Calculated properties

Within HSE06+D3, ScTaS$_{4}$ (P2/m) (under biaxial strain of +1.6% in the (100) plane) is found to have a calculated VBM–CBM gap of 0.9 eV.

Ag$_{2}$InSbSe$_{4}$ (I$\bar{4}$m2) (under biaxial strain of -1% in the (001) plane) was studied in DFT-PBEsol, where its calculated VBM–CBM gap equals 0.0 eV.

Within LC-ωPBE, Na$_{2}$ScBiSe$_{2}$S$_{2}$ (P2/m) (under biaxial strain of +1% in the (001) plane) is found to have a calculated VBM–CBM gap of 6.7 eV.

Within rev-vdW-DF2, 1T-niobium(IV) telluride is found to have a calculated VBM–CBM gap of 0.0 eV. In experiments on NbTe2 (C2/m), the band gap is 0 eV (a metal, no gap).

Within MS2, CaRhFeAsP (Imm2) (strained +0.75% in shear between [010] and [001]) is found to have a calculated VBM–CBM gap of 0.0 eV.

Ca4Mg4Si3Ge (I4mm) (+1.5% biaxial strain in the (001) plane) was studied in r2SCAN0, where its calculated VBM–CBM gap equals 1.2 eV.

Within HISS, CeGd$_{2}$In$_{3}$ (P4/mmm) is found to have a calculated VBM–CBM gap of 0.0 eV.

YAgO$_{2}$ (R$\bar{3}$m) was studied in hybrid DFT (HSE06), where its calculated VBM–CBM gap equals 3.8 eV.

Within SCAN, MoAs$_{2}$ (molybdenum diarsenide) (Cmc2$_{1}$) (under biaxial strain of +1% in the (001) plane) is found to have a calculated VBM–CBM gap of 0.0 eV. In the lab, unstrained MoAs2 (C2/m) shows a band gap of 0 eV (a metal, no gap).

Within DD-r2SCANH, C15H10O2 (P-1) is found to have a calculated VBM–CBM gap of 3.5 eV.

Within HISS, CH$_{3}$N$_{3}$O$_{2}$Se (P$\bar{1}$) (in the unit cell of CH$_{3}$N$_{3}$O$_{2}$S) is found to have a calculated VBM–CBM gap of 5.7 eV.

In$_{5}$GaP$_{4}$Sb$_{2}$ (Pmm2) (under biaxial strain of +1.6% in the (010) plane) was studied in r2SCAN+rVV10, where its calculated VBM–CBM gap equals 0.0 eV.

C$_{48}$H$_{20}$Cl$_{4}$ (P$\bar{1}$) (4 GPa) was studied in rev-vdW-DF2, where its calculated VBM–CBM gap equals 1.7 eV.

Within GW (G0W0@r2SCAN), SrAg$_{2}$Te$_{2}$ (I4/mmm) is found to have a calculated VBM–CBM gap of 1.3 eV.

Y$_{3}$ZrRh$_{4}$ (P4/mmm) (+2% (001) biaxial strain, out-of-plane dimension fixed) was studied in DFT (r2SCAN), where its calculated VBM–CBM gap equals 0.0 eV.

Within hybrid DFT (HSE06), CrFCl$_{2}$ (Immm) (under biaxial strain of +2% in the (001) plane) is found to have a calculated VBM–CBM gap of 3.3 eV.

MgLaIrGe$_{2}$ (I$\bar{4}$m2) (under uniaxial strain of +2.4% in the [001] direction) was studied in HSEsol, where its calculated VBM–CBM gap equals 0.0 eV.

BaYAgSe$_{3}$ (Cmcm) (under biaxial strain of +2% in the (001) plane) was studied in hybrid DFT (HSE06), where its calculated VBM–CBM gap equals 2.2 eV.

Within DFT (LDA), Ga4TeSe3 (Cm) (+1.6% uniaxial strain along [010]) is found to have a calculated VBM–CBM gap of 0.4 eV.

TaW2Ru (Fm-3m) was studied in hybrid DFT (HSE06), where its calculated VBM–CBM gap equals 0.0 eV.

Within DFT-PBEsol, Rb$_{2}$PdS$_{2}$ (Cmc2$_{1}$) is found to have a calculated VBM–CBM gap of 1.1 eV.

Within DD-RSH-CAM, MgHg$_{2}$Zn$_{3}$Te$_{6}$ (Pmm2) (2 GPa) is found to have a calculated VBM–CBM gap of 1.6 eV.

NdCuO$_{3}$ (Pm$\bar{3}$m) was studied in PBEsol+DMFT (remark: 4f levels left out), where its calculated VBM–CBM gap equals 0.0 eV.

Within OFR2, Kr (krypton) (P6$_{3}$/mmc) is found to have a calculated VBM–CBM gap of 7.4 eV. Experiment gives Kr (solid, Fm-3m) a band gap of 11.61 eV.

CoAu$_{3}$Sn$_{4}$ (P$\bar{3}$m1) was studied in HSE12s+SOC, where its calculated VBM–CBM gap equals 0.0 eV.

Within hybrid DFT (HSE06), rock-salt yttrium mononitride (+2% [001] uniaxial strain, lateral dimensions fixed) is found to have a calculated VBM–CBM gap of 1.1 eV. In experiments on unstrained YN (Fm-3m), the band gap is 1.5 eV.

Within hybrid DFT (HSE06), Nb$_{7}$Mo (P4/mmm) (under biaxial strain of +1.5% in the (110) plane) is found to have a calculated VBM–CBM gap of 0.0 eV.

Within HSE06@PBE, In3Ga4AlP8 (Pm) (+6.75% shear strain between [100] and [010]) is found to have a calculated VBM–CBM gap of 1.6 eV.

Cd$_{3}$Sn$_{3}$S$_{4}$Se$_{2}$ (C2/m) was studied in hybrid DFT (HSE06), where its calculated VBM–CBM gap equals 0.6 eV.

GdAg2In (Fm-3m) (+6.75% shear strain between [110] and [001]) was studied in HISS, where its calculated VBM–CBM gap equals 0.0 eV.

PbZrO$_{3}$ (lead zirconium oxide) (R$\bar{3}$) was studied in hybrid DFT (HSE06) (remark: doubtful: it relaxed to a cell whose proportions differ from the given one's by over 8%), where its calculated VBM–CBM gap equals 4.0 eV.

Within hybrid DFT (HSE06), PtMo2Se2Te4 (P-6m2) (+1% biaxial strain in the (0001) plane) is found to have a calculated VBM–CBM gap of 0.0 eV.